Calculated properties

## TiHfSi in P6_3/mmc, +2.4% biaxial strain parallel to (0001)
DFT-LDA results
remark: doubtful
N(E) within ~0.2 eV of EF: 0.408 states/eV per atom

## YSc2InN4 in P4mm, (001) biaxial strain, ε∥ = -2.25%, ε⊥ = 0
r2SCAN meta-GGA results
remark: without LO-TO splitting
maximum zone-center phonon frequency (no LO-TO splitting): 628 cm⁻¹

## A-type europium(III) oxide in P-3m1, at the lattice parameters of Pr2O3
DFT (PBE) results
calculated VBM–CBM gap: 0.00 eV
lab value: unstrained Eu2O3 (cubic, Ia-3): band gap = 4.9 eV (powder, O K-edge XANES and K-alpha XES)

## ordered MgS0.75Te0.25 in P3m1
r2SCAN meta-GGA results
calculated VBM–CBM gap: 1.89 eV

## RuCoPtNi in Pmmm, on the lattice of FeCoPtNi
DFT (PBE) results
calculated VBM–CBM gap: 0.00 eV

## Au2CuInSn in P3m1, -1.5% biaxial strain parallel to (11-20)
r2SCAN meta-GGA results
calculated VBM–CBM gap: 0.00 eV

## B3 zinc oxide
PBE+D3(BJ) results
bulk modulus B0: 137 GPa
lab value: ZnO (hexagonal, P63mc): bulk modulus = 143.5 GPa (single crystal, 293 K, Reuss value from single-crystal elastic constants)

## MoRuN2 in P3m1
DFT (PBEsol) results
volume: 9.9 A^3/atom

## Ca2BiNbO6 in Amm2, on the lattice of Sr2BiNbO6
DFT (PBEsol) results
remark: doubtful
direction-averaged hole mass mh (harmonic mean): 2.541 m_e

## NbWTe4 in P-6m2, +2% strain along the [1-100] axis, no transverse cell relaxation
rev-vdW-DF2 results
N(E) within ~0.2 eV of EF: 0.569 states/eV per atom
strain energy Es: 3.348 meV per atom
uniaxial stress σ (positive in tension): 2.184 GPa

## GaAlO3 in R3c
DFT (PBE) results
calculated VBM–CBM gap: 3.69 eV
lab value: GaAlO3 (alloy, R-3c): band gap = 6.45 eV (film, XPS energy-loss onset)

## chromium niobate in Cmcm
r2SCAN meta-GGA results
remark: not the ground state
volume: 12.6 A^3/atom

## alpha-KHF2 in I4/mcm, -0.75% uniaxial strain along [100]
MACE-MPA-0 (machine-learned potential) results
strain energy Es: 0.109 meV per atom
uniaxial stress σ (positive in tension): -0.321 GPa

## 27R-SiC in R3m, +1% uniaxial strain along [1-100]
DFT (PBEsol) results
effective mass of electrons: 0.39 m_e
lab value: unstrained SiC (α, P63mc): electron mass = 0.6 m_e (averaged effective mass)

## GaAlBN3 in P3m1, pressurized to 1.5 GPa
DFT (PBEsol) results
direction-averaged hole mass mh (harmonic mean): 0.649 m_e

## sodium thioarsenate in P-43m
DFT-LDA results
remark: doubtful: it includes the strain energy of another functional's geometry
formation energy per atom: -0.75 eV/atom